Formula & Symmetry & System & Theory & Volume [Å³/atom] & experiment \\
\hline
anatase-type ZrO2 & I41/amd & +1.5% uniaxial strain along [001] & LDA & 14.0 & unstrained ZrO2 (P21/c): volume 11.74 Å³/atom (diffraction) \\
ordered Ga0.5Al0.5N & R3m & at 0.5 GPa & MACE-MPA-0 (machine-learned potential) & 11.1 & - \\
TiMoNi4 & F-43m & - & PET-OMat-S (machine-learned potential) & 12.4 & - \\
cubic Cu3N & - & -3.6% axial strain in the [001] direction & PBEsol+U & 13.4 & unstrained Cu3N (Pm-3m): volume 13.87 Å³/atom (diffraction) \\
ZnInGaO4 & R3m & - & SevenNet-l3i5+D3(BJ) (machine-learned potential) & 11.9 & - \\
ordered V5Sn1.5Si1.5 & P-62m & -2.4% biaxial strain parallel to (10-10) & PBEsol & 14.3 & - \\
HgSn2ZnO4 & P4mm & - & optB88-vdW & 18.0 & - \\
KFeHf2O6 & Pmmm & - & PBEsol & 14.0 & - \\
SrCaCr2F10 & I4/mmm & - & PBE+U & 12.2 & - \\
Hg2ZnTe3 & Imm2 & - & Stillinger-Weber (force field) & 31.8 & - \\
AgPbCr2F9 & C2/c & - & PBE+U & 14.1 & - \\
CuAu-ordered In0.5Ga0.5Sb & - & - & SevenNet-l3i5 (machine-learned potential) & 33.1 & - \\
MgAl & P-6m2 & - & PBE & 19.4 & - \\
Si2GeO6 & C222 & - & rigid-ion Morse (force field) & 14.9 & - \\
HfNbN2 & P-6m2 & - & rSCAN & 11.1 & - \\
TaWC2 & P4/mmm & - & SCAN & 10.6 & - \\
Bi2O3 & Fdd2 & - & PBE+D3(BJ) & 16.5 & Bi2O3 (P-421c): volume 16.88 Å³/atom (diffraction) \\
AlInB2Sb4 & P-4m2 & +2% biaxial strain parallel to (110) & PET-OMat-S (machine-learned potential) & 25.7 & - \\
MgGd3Ni14 & R3m & - & PBE+U & 13.9 & - \\
PbCdS2 & P3m1 & at 3 GPa & PBEsol & 27.3 & - \\
Ag6AlBi & Pmm2 & - & PBE & 19.3 & - \\
ScBi2FeO6 & R3 & - & SevenNet-l3i5 (machine-learned potential) & 13.4 & - \\
carrollite (CuCo2S4) & - & at 5 GPa & PBEsol & 14.0 & CuCo2S4 (Fd-3m) at ambient pressure: volume 15.14 Å³/atom (diffraction) \\
Tl3AsSe3 & R3m & -1% biaxial strain parallel to (10-10) & PBE & 31.2 & unstrained Tl3AsSe3 (R3m): volume 28.50 Å³/atom (diffraction) \\
Co2Ni5 & Immm & +2% axial strain in the [100] direction & MEAM (force field) & 11.1 & - \\
TaWCrC & P-3m1 & - & optB88-vdW & 13.2 & - \\
TiAl2 & Cmmm & +2.4% axial strain in the [100] direction & PBE & 16.2 & unstrained TiAl2 (Cmmm): volume 16.09 Å³/atom (diffraction) \\
Au2GeS3 & Cc & - & PBEsol & 21.5 & - \\
diamond (C) & - & - & SCAN & 5.6 & volume 5.67 Å³/atom (diffraction) \\
Si7C3 & R3m & -0.75% biaxial strain parallel to (0001) & MEAM (force field) & 13.9 & - \\
TiMo2ReTe8 & Pmm2 & - & rev-vdW-DF2 & 25.4 & - \\
KGaSe2 & I-42d & +1.6% biaxial strain parallel to (001) & r²SCAN & 29.1 & - \\